DFT results

With r²SCAN+rVV10, we obtain for a (001)-oriented surface of Ag2HgSiSe2S2 (C2, No. 5) a specific surface energy of 0.4 J m⁻².
Calculations on CdGa4Sb4Se (R3m, No. 160) with rev-vdW-DF2 yield a magnetization M of 0.0 μ_B/atom.
Calculations on Hf7ZrO16 (P-1, No. 2) with HSE06 hybrid DFT yield a calculated band gap Eg of 5.6 eV.
Calculations on SrPdPb (Pnma) with r2SCAN meta-GGA yield a volume per atom of 26 Å³/atom.
With r²SCAN+U, we obtain for FeIn3Ti2O10 (P2_1, No. 4) a volume per atom of 11 Å³/atom.
With HSE06 hybrid DFT, we obtain for Cd4ZnO5 (R-3m, No. 166) a calculated band gap Eg of 1.1 eV. Experimentally, Cd0.8Zn0.2O (alloy, Fm-3m) has an optical gap of 2.52 eV (film, Optical gap).
Calculations on Ca2TiO4 (P4_122, No. 91) with r2SCAN meta-GGA yield a magnetization M of 0.0 μ_B/atom.
Calculations on Ga4GeAs2Te (I-42m, No. 121) with HSE06 hybrid DFT yield a calculated band gap Eg of 1.0 eV.
With r²SCAN+rVV10, we obtain for AgCuSe2 (P21/c) a volumetric mass density of 6.84 g/cm3, an energy relative to competing phases of 78 meV per atom and a cohesive energy per atom of 3.25 eV per atom.
Calculations on Ag2BeSnTe4 (I-42m, No. 121) with r2SCAN meta-GGA yield a shear modulus μ of 17 GPa and a Young modulus of 45 GPa.
Calculations on SrLuCuSe3 (Cmcm, No. 63) with r2SCAN meta-GGA yield a volume per atom of 24 Å³/atom.
With r2SCAN meta-GGA, we obtain for Tb2PtAl6Si4 (R-3m, No. 166) a bulk modulus K of 93 GPa.
Calculations on Hf4PdC3 (P63/mmc) (temperature: 300, grain: 20) with Boltzmann equation in r²SCAN+rVV10 (remark: without scattering by electrons; metallic, and in good metals electrons carry most of the heat; the lattice part leaves out scattering by electrons, so may be too high) yield a κl,avg (300 K, phonon BTE, r2SCAN) of 7.72 W/mK, a minimum over directions of the lattice thermal conductivity κl at room temperature from r2SCAN Boltzmann transport of 3.72 W/mK, a ratio of largest to smallest principal lattice thermal conductivity at room temperature from the phonon Boltzmann equation at the r²SCAN level of 2.61 and an average lattice thermal conductivity at room temperature for a grain size of 20 nm (r2SCAN+rVV10) of 3.44 W/mK.
Calculations on CsGaP (Immm, No. 71) with Boltzmann equation in r²SCAN (remark: without scattering by electrons) yield a ratio of largest to smallest principal lattice thermal conductivity at room temperature from the phonon Boltzmann equation at the r²SCAN level of 5.06, a minimum over directions of the lattice thermal conductivity κl at room temperature from r2SCAN Boltzmann transport of 0.61 W/mK and an orientationally averaged κ_lat at room temperature from r2SCAN of 1.6 W/mK.
With r2SCAN meta-GGA, we obtain for Fe4Co3 (R-3m, No. 166) a percentage of the positive CTE contribution offset by negative-Grüneisen modes at room temperature (r2SCAN) of 0.00 %, an orientationally averaged coefficient of linear thermal expansion αL at room temperature from fully quasiharmonic r²SCAN calculations of 9.1 ppm/°C and a r2SCAN mismatch in average coefficient of linear thermal expansion at room temperature against a target of 21 × 10⁻⁶/K of 12.3 ppm/°C.
With r²SCAN+rVV10, we obtain for Sc3Sb2Se (P-3m1) a bulk modulus K of 76 GPa.
With r2SCAN meta-GGA, we obtain for Ba3Ag3Zn (Cmcm, No. 63) an E_form of -0.2 eV per atom.
With Boltzmann equation in r²SCAN, we obtain for RbY(SeO3)2 (Pnma, No. 62) a r2SCAN BTE coherent share of κ_lat at room temperature of 30.49 %, a ratio of largest to smallest principal lattice thermal conductivity at room temperature from the phonon Boltzmann equation at the r²SCAN level of 2.53, a lattice thermal conductivity along the least conductive direction at room temperature (r2SCAN) of 0.70 W/mK, an average relative linewidth ⟨Γ/ω⟩ at room temperature from the r2SCAN phonon Boltzmann equation of 4.61 % and a κl,avg (300 K, phonon BTE, r2SCAN) of 1.14 W/mK.
With r2SCAN meta-GGA, we obtain for the (11-20) surface of MnCu4In (P63mc) a work function φ of 4.2 eV.
Calculations on SiSe2 (P2_1/c, No. 14) with HSE06, with r²SCAN's spin-orbit correction yield a calculated bandgap of the photodiode absorber of 3.08 eV.
With r2SCAN meta-GGA, we obtain for TbFe6Ge6 (Cmcm, No. 63) a volumetric mass density of 8.32 g/cm3, an energy relative to competing phases of 2 meV per atom and an electronic DOS g(EF) of 0.35 per eV per atom.
With perturbation theory (r²SCAN), we obtain for zinc blende CdTe (F-43m, No. 216) (temperature: 600, bands: hse06, carriers: electrons, doping: 19) a high-frequency dielectric constant used as input to AMSET of 7.5.
Calculations on a (010)-oriented surface of Al4SiO8 (P-1, No. 2) with r²SCAN+rVV10 (remark: may be polar) yield a specific surface energy of 1.3 J m⁻².
With r2SCAN meta-GGA, we obtain for SmPdSb2 (P4/nmm) a percentage of the positive CTE contribution offset by negative-Grüneisen modes at room temperature (r2SCAN) of 0.00 % and an orientationally averaged coefficient of linear thermal expansion αL at room temperature from fully quasiharmonic r²SCAN calculations of 16.0 ppm/°C.
With r²SCAN+rVV10, we obtain for LaAu3In4 (P4/mmm, No. 123) a bulk modulus K of 90 GPa.
Calculations on AgCd2AlTe4 (I-42m, No. 121) with HSE06+D3 yield a magnetization M of 0.0 μ_B/atom.
With r2SCAN meta-GGA, we obtain for the (102) surface of La3NTe3 (Pnma) a specific surface energy of 0.4 J m⁻².
With AMSET without the carriers' screening of phonons (r²SCAN's bands fitted to HSE06's, with spin-orbit coupling), we obtain for As2Se3 (Pnma, No. 62) an AMSET-predicted Seebeck coefficient α at 600 K for 10¹⁹ cm⁻³ electron doping of -366 μV K⁻¹ and a Fröhlich scattering rate for electrons in the pristine material at 600 K of 149.1 per ps.
Calculations on CuCd2GaTe4 (I-42m, No. 121) with HSE06+D3 yield a magnetization M of 0.0 μ_B/atom.
With r²SCAN, with independent particles, we obtain for Y3PdAl3Si2 (P-62m, No. 189) a k (film, λ = 365 nm) of 2.83 and a 365 nm refractive index (RI) of the film of 2.62.
With r²SCAN, with independent particles, we obtain for Ho6HgS4 (Cmcm, No. 63) a k (film, λ = 365 nm) of 1.49 and a 365 nm refractive index (RI) of the film of 1.76.
With an optimally tuned hybrid with spin-orbit coupling, we obtain for Be2Si2As3P (C2, No. 5) a calculated band gap Eg of 1.7 eV.